compound, symmetry, functional, remark, average volume per atom [Å3/atom], experiment
ordered Cd0.5Hg0.5S, R-3m, PBEsol, -, 25.9, -
WNb2CN2, P-6m2, PBEsol, -, 10.6, -
Ni3Fe2Mn, P4/mmm, MEAM (force field), -, 11.6, -
Zn5FeSc6, Immm, MACE-MPA-0 (machine-learned potential), -, 18.1, -
SnNi2Se2S, C2/m, r2SCAN, -, 18.4, -
Mn6Fe2Co, Immm, PBEsol, -, 10.7, -
ZrSnBr6, C2/m, rVV10, -, 33.2, -
NiO, I4/mmm, vdW-DF, -, 9.9, NiO (Fm-3m): volume 9.11 Å³/atom (diffraction)
Bi3Tl4Na4Cs4Sb, R3m, r2SCAN, -, 41.0, -
Cd4O2TeSe, I-4, PBEsol, -, 22.4, -
Ni2Zr2GeSb, I-42d, r²SCAN+rVV10, -, 17.7, -
rock-salt HfB, -, PBEsol, -, 13.7, -
Ho2O3, P-3m1, PBEsol, not the ground state, 13.1, Ho2O3 (Ia-3): volume 14.91 Å³/atom (diffraction)
AuMg2Ba, R3m, r2SCAN, -, 30.3, -
PdSrF6, R-3m, r2SCAN, -, 13.1, -
SbSeBr, P3m1, HSE06+D3, -, 30.3, -